V$_2$Cu (No. 164) by PET-OMat-S (machine-learned potential) → heat of formation 0.18 eV/atom
Hf$_6$InGaN (No. 156) by GGA-PBEsol → heat of formation -0.58 eV/atom
FeCoPd4Ni10 (C2/m) by HSE (remark: doubtful: it includes the strain energy of another functional's geometry) → heat of formation -0.07 eV/atom
YZrGe (No. 139) by vdW-DF3-opt2 (remark: doubtful: it includes the strain energy of another functional's geometry) → heat of formation -0.76 eV/atom
Sn$_2$C$_{13}$Si (No. 156) by PET-OMat-S (machine-learned potential) → heat of formation 0.88 eV/atom
Au$_2$Ag$_3$ (No. 139) by r²SCAN → heat of formation -0.06 eV/atom
Pb$_2$HgSe$_2$Cl$_2$ (No. 12) by r²SCAN → heat of formation -0.77 eV/atom
Co6Sn5Al (Cmmm) by MACE-MPA-0 (machine-learned potential) → heat of formation 0.04 eV/atom
IrPd$_2$AgO$_6$ (No. 146) by vdW-DF-cx (remark: doubtful: it includes the strain energy of another functional's geometry) → heat of formation -0.60 eV/atom
ordered Cd$_{0.6}$Hg$_{0.4}$S$_{0.8}$Te$_{0.2}$ (No. 44) by WC (remark: doubtful: it includes the strain energy of another functional's geometry) → heat of formation -0.49 eV/atom
Y$_3$RuZn$_3$Ge$_2$ (No. 189) by optB86b-vdW (remark: doubtful: it includes the strain energy of another functional's geometry) → heat of formation -0.62 eV/atom
YFe$_2$ (No. 227) by GGA-PBEsol → heat of formation -0.08 eV/atom
ordered Cd$_{0.2}$Mg$_{0.8}$S$_{0.4}$Se$_{0.6}$ (No. 119) by PET-OMat-S (machine-learned potential) → heat of formation -1.18 eV/atom
TiNbCo5Pt (Pmm2) by HSE → heat of formation 0.05 eV/atom
UCo$_2$Ni$_2$Sn (No. 44) by MACE-MPA-0 (machine-learned potential) → heat of formation -0.13 eV/atom
IrRh3Al12 (Imm2) by SCAN+rVV10 (remark: doubtful: it includes the strain energy of another functional's geometry) → heat of formation -0.78 eV/atom
Mg$_3$CdN$_2$O (No. 123) by GGA-PBEsol → heat of formation -1.01 eV/atom
BaRh$_2$P$_2$ (No. 139) by r2SCAN+rVV10 (remark: doubtful: it includes the strain energy of another functional's geometry) → heat of formation -1.09 eV/atom
GeSi$_6$C (No. 38) by GGA-PBEsol → heat of formation 0.22 eV/atom
Be$_2$Sn$_2$P$_3$Bi (No. 5) by GGA-PBEsol → heat of formation -0.08 eV/atom
Ti$_4$MnCo (No. 65) by MACE-MPA-0 (machine-learned potential) → heat of formation -0.24 eV/atom
Pb$_2$CdSnTe$_4$ (No. 139) by r²SCAN → heat of formation -0.40 eV/atom
FePt (No. 221) by vdW-DF-cx (remark: not the ground state) → heat of formation -0.01 eV/atom; vs measured: FePt (P4/mmm): formation enthalpy -46 kJ/mol, or -0.2384 eV/atom (high-temperature direct synthesis calorimetry)
RbCl3 (R-3m) by PBEsol+D3(BJ) → heat of formation -1.16 eV/atom